With PBEsol+DMFT, we obtain for a neutral Pt vacancy (Vac_Pt) in GaPtV (#63) (24 atoms/cell) a highest long-lived on-site d-electron moment in the paramagnetic (PM) phase of 1.576 μ_B and a maximum equal-time d-shell moment of 2.408 μ_B.
With r²SCAN, we obtain for As substituting for O in IrO2 (Pa-3) (1 in 16) a cell parameter a of 4.974 Å, a ⟨d⟩ from the doped site to its 3 NNs of 2.138 Å and a relative change in volume per atom of 5.571 %.
With evGW@r²SCAN, we obtain for Al on the Ga site (AlGa) in Ga2O7Si2 (#14) (substituted fraction x = 1/8) a theoretical largest energy gap near the Fermi level of 7.652 eV and a theoretical energy gap between occupied and unoccupied states of 7.652 eV.
With r²SCAN, we obtain for Cu2O2Pb (#141) an average volume per atom of 15.0 Å3/atom. As measured, Cu2O2Pb (C2/c) has a volume of 15.08 Å³/atom (diffraction).
With r²SCAN, we obtain for Sc8AsP3Sb4 (I4/mmm) a ρ of 4.694 g cm⁻³, an average nearest-neighbour interatomic distance of 2.806 Å, a cell parameter a of 7.973 Å, a lattice parameter c of 11.29 Å, a mean interatomic distance between arsenic and its 6 nearest neighbouring atoms of 2.853 Å and a mean interatomic distance between phosphorus and its 6 nearest neighbouring atoms of 2.809 Å.
Calculations on the (010) surface of Ru4Ni (Immm) (7.4 Å film) with r²SCAN yield a DOS within ~0.2 eV of E_F of 1.309 states/eV per atom.
Calculations on neutral antisite S on the Se sublattice (SSe) (site 2 of 7) in ordered TiPtS0.5Se3.5 (#156) (36-atom supercell, referenced to the pure elements) with rVV10 yield a defect formation enthalpy ΔH_f of -0.43 eV.
Calculations on an ultrathin sheet of ordered W0.8Mo0.2S1.2Te0.8 (#8) (2-layer) with rVV10 yield a m_e* of 0.73 m_0.
Calculations on the (11-20) surface of Ca2NH (R-3m) (3.5 Å film) with HISS yield a theoretical smallest valence-to-conduction band gap at the same k-point of 2.349 eV.
With PET-OMat-S (machine-learned potential), we obtain for AgIr2Mg3 (#123) a bulk modulus B of 102 GPa.
With GGA-PBEsol, we obtain for a neutral Pb vacancy (site 2 of 3) in Pb5Sn2S7 (P-1) (28-atom cell) an average nearest-neighbor outward relaxation at the defect site of 0.095 Å and a largest displacement of a host atom of 0.204 Å.
Calculations on BiSiTe3 (#162) with SevenNet-0+D3(BJ) (machine-learned potential) yield an average volume per atom of 31.5 Å3/atom.